DFT results

| compound | space group | case | method | remark | result | observed |
|---|---|---|---|---|---|---|
| europium iron arsenide (EuFe2As2) | I4/mmm, no. 139 | - | r²SCAN | - | magnetic moment 2.25 μB per atom | EuFe2As2 (Fmmm): saturation moment per atom 1.4 μB (in a saturating field, along c, 2 K, SQUID magnetometry) |
| BiMn2VO7 | Cm, no. 8 | -2% (001) biaxial strain | PBE+U | - | largest single-site spin moment (m_max) 3.827 Bohr magnetons | - |
| Ti3Ta2Pt4Cu | P4mm, no. 99 | - | PBE | - | calculated bandgap energy 0.00 eV | - |
| CsCl-type rubidium bromide | Pm-3m, no. 221 | uniaxial strain ∥ [110]: +2.25%, transverse dimensions constant | PBE | - | softest optical mode frequency at q = 0 (negative if unstable) 51.77 1/cm | - |
| bismuthinite (bismuth sulfide) | Pnma, no. 62 | - | r2SCAN+D3(BJ) | - | lattice parameter along the a axis 11.35 Å; unit cell dimension b 3.982 Å; lattice constant c 11.07 Å; ρ 6.824 g cm⁻³; mean NN distance 2.654 Å; smallest first-neighbour distance of sulfur 2.607 Å | a = 11.345, b = 3.994, c = 11.193 Å (diffraction, on the paper's own axes), density 6.81 g/cm³ (bismuthinite, mineral, from specific gravity) |
| Ba3ZrSn2O9 | P4/mmm, no. 123 | uniaxial [001] strain of +1% | TPSS | - | calculated bandgap energy 1.63 eV | - |
| anti-rutile dititanium nitride | - | -2.4% (001) biaxial strain | r²SCAN | - | lattice parameter along the a axis 4.824 Å; lattice constant c 3.066 Å; ρ 5.108 g cm⁻³; mean NN distance 2.021 Å; smallest first-neighbour distance of titanium 2.021 Å; longest Ti bond length in the first coordination shell 2.070 Å | unstrained Ti2N (P42/mnm): density 4.91 g/cm³ (X-ray density); unstrained Ti2N (rutile, P42/mnm): a = 4.945, c = 3.034 Å |
| Cu2GaAlO4 | P-3m1 | - | PBEsol | doubtful | hole effective mass (harmonic mean over directions) 7.313 m0 | - |
| tungsten disulfide (WS2) | P6_3/mmc, no. 194 | - | LDA | - | volume 17.1 Å3/atom | volume 17.68 Å³/atom (diffraction) |
| MoTe2 | - | sheet | PBE | - | heat of formation -0.27 eV atom⁻¹ | - |
| Cs2SbCl6 | I4_1/amd, no. 141 | -3% (100) biaxial strain | MACE-MPA-0 (machine-learned potential) | - | volume 35.0 Å3/atom | - |
| ordered Cd0.5Hg0.5S0.5Se0.5 | Pmm2, no. 25 | +3.6% (001) biaxial strain | Stillinger-Weber (force field) | - | volume 27.3 Å3/atom | - |
| TaNb2AsO10 | Pm | at 2.5 GPa | PBE | - | longest O bond length in the first coordination shell 1.936 Å; relative volume change -10.47 % | - |
| LuFe2Ga | Pnma | - | PBE | - | magnetic moment 1.02 μB per atom | - |
| GeZrO4 | P-4m2, no. 115 | - | PBE0@PBE | - | calculated smallest direct gap 3.284 eV | - |
| FeNiSbBr | P3m1, no. 156 | in the FeNiAsBr lattice | PBEsol | - | density of states N(E) averaged over approximately EF ± 0.2 eV 1.036 states/eV per atom; avg. Fermi velocity vF 2.005 10⁵ m/s; near-EF spin polarization -44.51 %; largest single-site spin moment (m_max) 2.086 Bohr magnetons | - |
| Rb2PdAgF6 | I4/mmm, no. 139 | - | PBEsol | - | calculated bandgap energy 0.00 eV | - |
| ordered Na0.5Li0.5PSe2 | Cm, no. 8 | in the NaLiAs2Se4 lattice | HSE06@PBE | - | calculated smallest direct gap 0.566 eV | - |
| nitratine (NaNO3) | R-3c | +1.5% biaxial strain in the (0001) plane | SevenNet-l3i5+D3(BJ) (machine-learned potential) | - | volume 12.6 Å3/atom | unstrained NaNO3 (R-3c): volume 12.28 Å³/atom (diffraction) |
| Pd3Ni3GeSi2 | P-6, no. 174 | -3% (0001) biaxial strain, out-of-plane dimension fixed | PBE | - | density of states N(E) averaged over approximately EF ± 0.2 eV 0.238 states/eV per atom | - |
| ordered Sc0.25In0.25Ga0.5N | Pm, no. 6 | - | HSE06 | - | calculated bandgap energy 2.56 eV | - |
| w-BN | P63mc | +3% uniaxial strain along [11-20], other dimensions held | PBEsol | - | E_strained − E_unstrained 14.46 meV atom⁻¹; uniaxial stress σ (positive in tension) 25.93 GPa | - |
| Zr2AuCuSi4 | P-4m2, no. 115 | - | r²SCAN | - | density of states N(E) averaged over approximately EF ± 0.2 eV 0.401 states/eV per atom | - |
| ordered Si0.5Ge0.5 | Pmma, no. 51 | -1.2% (100) biaxial strain | WC | without LO-TO splitting | maximum zone-center phonon frequency (no LO-TO splitting) 493 1/cm | Si0.5Ge0.5 (diamond-type random alloy, Fd-3m): highest zone-centre phonon 490 cm⁻¹ (film, 300 K, Raman scattering) |